Calculated properties

crystal  space group  case  theory  remark  result  observed
CoGeNiSi  Pmn2_1, No. 31  -1.2% biaxial strain in the (001) plane  DFT-LDA  -  density of electronic states g(E) within roughly 0.2 eV on either side of the Fermi level 0.355 states/eV per atom; strain energy E_s 3.591 meV per atom; direction-averaged in-plane stress σ_ip (positive for tension) -4.005 GPa  -
InGaSe2  R3m  -  r2SCAN+D3(BJ)  -  volume 26.9 Å^3/atom  -
Zn4InGaO7  P63/mmc  -  DFT (PBE)  -  formation energy per atom -1.52 eV/atom  -
MgO4Zn3  Cm, No. 8  +2% uniaxial strain along [001]  DFT (PBE)  -  a 11.96 angstrom; length of lattice vector b 3.267 angstrom; c-axis lattice parameter 5.792 angstrom; D_calc 4.773 g/cm3; average nearest-neighbor distance ⟨d_NN⟩ 1.998 angstrom; shortest center-to-vertex distance in the Mg coordination polyhedron 1.984 angstrom  -
Heusler Co2FeGe  Fm-3m, No. 225  -  DFT-LDA  -  volume 10.9 Å^3/atom  -
Al2CS  R3m, No. 160  -1.2% biaxial strain in the (0001) plane  HSE06@PBE  -  theoretical direct band gap 2.730 eV  -
CuH2  P4_2/mnm, No. 136  -  PET-MAD-S 1.6 (machine-learned potential)  -  K_0 97 GPa  -
Sr2GaTaO6 (strontium gallium tantalate)  I4/m, No. 87  -1% biaxial strain in the (001) plane  mBJ  -  electron effective mass m* 1.68 m0  -
Cd4S5TeZn2  P3m1, No. 156  -  PET-OMAD-S (machine-learned potential)  -  formation energy per atom -0.61 eV/atom  -
MnW3  Pm-3n, No. 223  on the lattice of W3Re  revPBE  -  net spin moment 0.34 Bohr magnetons per atom  -
FeCoNi2  R-3m  -  DFT (PBE)  -  density of electronic states g(E) within roughly 0.2 eV on either side of the Fermi level 1.041 states/eV per atom; ⟨v_F⟩ 3.086 10⁵ m/s; spin polarization near E_F -62.44 %; largest on-site spin moment 2.403 μ_B  -
CsF4Sc  I-4m2, No. 119  -  SCAN  -  volume 20.3 Å^3/atom  -
Ge2N2O  Cmc21  +1% biaxial strain in the (001) plane  mBJ  -  theoretical direct band gap 3.937 eV  -
GdScO3  P3m1  -  DFT (PBEsol)  -  theoretical E_gap 3.20 eV  -
Se8Sn3Zr  P-3m1, No. 164  -0.75% biaxial strain in the (0001) plane  DFT-LDA  -  strain energy E_s 1.144 meV per atom; direction-averaged in-plane stress σ_ip (positive for tension) -1.011 GPa  -
CNbSiTa  P4/mmm, No. 123  -  MACE-MPA-0 (machine-learned potential)  -  C44 67.23 GPa; ν_VRH 0.292; polycrystalline longitudinal elastic wave velocity v_l 6.111 km s⁻¹; shear sound speed (polycrystalline) 3.314 km s⁻¹; Debye temperature from elastic wave velocities 458.1 K  -
Al2NiRu  P4/mmm, No. 123  -1.5% uniaxial strain along [100]  WC  -  density of electronic states g(E) within roughly 0.2 eV on either side of the Fermi level 0.361 states/eV per atom; ⟨v_F⟩ 5.232 10⁵ m/s; strain energy E_s 1.923 meV per atom; σ (uniaxial, tension positive) -3.450 GPa  -
alpha-alane (aluminum hydride)  -  -2.25% biaxial strain in the (10-10) plane, other dimensions held  revPBE  -  theoretical direct band gap 2.525 eV  unstrained AlH3 (R-3c): optical gap 3.72 eV (powder, UV-vis diffuse reflectance absorption edge)
Li4ZrTiSi2O10  P4mm  -  PET-OMat-S (machine-learned potential)  -  volume 10.8 Å^3/atom  -
AuO2 (gold dioxide)  P4_2/mnm, No. 136  -  DFT (PBEsol)  -  theoretical E_gap 0.00 eV  -
GeO8Ti3  Pmmm, No. 47  -  MACE-MPA-0 (machine-learned potential)  -  volume 10.5 Å^3/atom  -
TaNbN2  P3m1  -  DFT (PBEsol)  doubtful: it includes the strain energy of another functional's geometry  formation energy per atom -0.88 eV/atom  -
InPS4  I-4, No. 82  -  DFT (PBE)  -  lowest optical phonon frequency at Γ (imaginary shown as negative) 76.37 cm-1; mean electronic dielectric constant ε_∞ 5.356; mean long-wavelength refractive index 2.314; refractive index difference n_e − n_o 0.084  refractive index 2.475 (at 546 nm, along c)
Pb2ZrTiO6 (PZT 50/50)  P4mm, No. 99  -  DFT (PBEsol)  -  D_calc 7.965 g/cm3; average nearest-neighbor distance ⟨d_NN⟩ 2.035 angstrom; a 5.629 angstrom; c-axis lattice parameter 4.274 angstrom; shortest interatomic distance involving Pb 2.515 angstrom  -
anti-rutile dititanium nitride  -  -3% uniaxial strain along [100]  r2SCAN+rVV10  -  density of electronic states g(E) within roughly 0.2 eV on either side of the Fermi level 0.452 states/eV per atom  -
GaN3Sc2  Immm, No. 71  -  DFT (PBE)  -  formation energy per atom -1.21 eV/atom  -
Cu2GaO4Sc  P-3m1, No. 164  -  MACE-MPA-0+D3(BJ) (machine-learned potential)  -  formation energy per atom -1.98 eV/atom  -
rhombohedral aluminum carbide  -  -  DFT (PBEsol)  -  volume 11.6 Å^3/atom  volume 11.42 Å³/atom (diffraction)
HfVSe4  P2/m  on the lattice of HfTaSe4  DFT-LDA  -  density of electronic states g(E) within roughly 0.2 eV on either side of the Fermi level 0.563 states/eV per atom; spin polarization near E_F 62.70 %; largest on-site spin moment 1.003 μ_B  -
F6MnNa2  Fm-3m, No. 225  -  MACE-MPA-0 (machine-learned potential)  -  VRH shear modulus G 5.92 GPa; isotropic Young's modulus in the Voigt–Reuss–Hill (VRH) scheme 16.35 GPa; C11 29.32 GPa; C12 19.60 GPa; C44 6.76 GPa; ν_VRH 0.381  -
CoIn2Ni  P4/mmm, No. 123  -  MACE-MPA-0 (machine-learned potential)  -  VRH shear modulus G 47.39 GPa; isotropic Young's modulus in the Voigt–Reuss–Hill (VRH) scheme 126.0 GPa; C11 155.9 GPa; C12 105.1 GPa; C13 106.8 GPa; C33 158.9 GPa  -
MoS5SeW2  Cm, No. 8  +1% uniaxial strain along [010]  GFN1-xTB (tight binding)  -  theoretical direct band gap 2.049 eV  -